Calculations on ordered PbS₀.₈Se₀.₂ (space group I4/mmm) with DFT (PBEsol) yield a theoretical band gap of 0.15 eV. With DD-r2SCANH, we obtain for ScIn2N3 (space group Cmc21) (on the lattice of ScGa2N3) a theoretical band gap of 2.80 eV. With BEEF-vdW, we obtain for orthorhombic tungsten(VI) oxide (space group Pbcn) (uniaxially strained by +1% along [100], zero transverse strain) a theoretical band gap of 1.68 eV. Experimentally, unstrained WO3 (P21/c) has a band gap of 2.8 eV (approximate). Calculations on LaAgPb (space group P6₃mc) with hybrid DFT (HSE06) yield a theoretical band gap of 0.00 eV. With B1WC, we obtain for LuSi₂TaO₈ (space group I-4m2) (keeping the LaSi₂TaO₈ lattice) a theoretical band gap of 4.51 eV. With DFT (r2SCAN), we obtain for AgBi₃S₆ (space group P-1) (ε_[010] = +1.6%, uniaxial) a theoretical band gap of 0.00 eV. With hybrid DFT (HSE06), we obtain for Bi₄O₇ (space group P-1) a theoretical band gap of 2.40 eV. In experiments on it, the band gap is 1.82 eV (powder, UV-vis diffuse reflectance). With HISS, we obtain for BeCdSeTe (space group Cc) a theoretical band gap of 2.97 eV. Calculations on LaPd₄Au (space group Cmmm) with hybrid DFT (HSE06) yield a theoretical band gap of 0.00 eV. With hybrid DFT (HSE06), we obtain for ordered Ba₀.₂₅Sr₀.₇₅S (space group P4/mmm) a theoretical band gap of 3.20 eV. With r2SCAN+D4, we obtain for In₃AsS₃ (space group Cm) (ε_[001] = +3%, uniaxial) a theoretical band gap of 0.60 eV. Calculations on HfIrRh₂ (space group P4/mmm) with rev-vdW-DF2 yield a theoretical band gap of 0.00 eV. With vdW-DF, we obtain for ordered GaAs₀.₂Sb₀.₈ (space group Imm2) a theoretical band gap of 0.00 eV. In experiments on GaAs0.2Sb0.8 (alloy, F-43m), the band gap is 0.68 eV (polycrystal, 300 K, optical). Calculations on B₇P₂Bi₃Sb₂ (space group R3m) with PBEsol0 yield a theoretical band gap of 1.29 eV. Calculations on cubic BaMoO₃ with PBEsol+DMFT yield a theoretical band gap of 0.00 eV. With hybrid DFT (HSE06), we obtain for Y₆O (space group P-31m) a theoretical band gap of 0.00 eV. With DSH, we obtain for rock salt strontium selenide a theoretical band gap of 3.72 eV. When it is measured, the band gap is 3.81 eV (NaCl structure, 2 K, indirect, X-Gamma). With DFT (PBEsol), we obtain for NbRhCu₄ (space group F-43m) (at a pressure of 6 GPa) a theoretical band gap of 0.00 eV. Calculations on ilmenite-type MgGeO3 (space group R-3) (+1% uniaxial strain along [0001]) with DFT (PBEsol) yield a theoretical band gap of 3.88 eV. In experiments on unstrained MgGeO3 (Pbca), the optical gap is 5.68 eV (polycrystal, 295 K, diffuse reflectance). With HSE12s, we obtain for gray antimony (Sb) ((10-10) biaxial strain, ε = -1.5%) a theoretical band gap of 0.00 eV. In the lab, unstrained Sb (amorphous) shows a band gap of 0.1 eV. Calculations on Ba₂TlNbO₆ (space group I4/m) with rVV10 yield a theoretical band gap of 1.79 eV. With WC, we obtain for VSn (space group Cmmm) a theoretical band gap of 0.00 eV. With hybrid DFT (HSE06), we obtain for B₃As₂Sb (space group P-4m2) a theoretical band gap of 1.24 eV. With evGW0@r2SCAN, we obtain for SrCaTiPtO₆ (space group I-4) a theoretical band gap of 3.00 eV.